{"formula": "monoclinic ScGaGeTe", "sg": "No. 11", "case": "(2,2) superlattice", "xc": "r2SCAN meta-GGA", "average volume per atom [A^3/atom]": 25}
{"formula": "trigonal AgGaS2 (silver gallium sulfide)", "sg": "No. 156", "measured": "AgGaS2 (I-42d): volume = 21.30 Å³/atom (diffraction)", "xc": "DFT (PBEsol)", "average volume per atom [A^3/atom]": 18}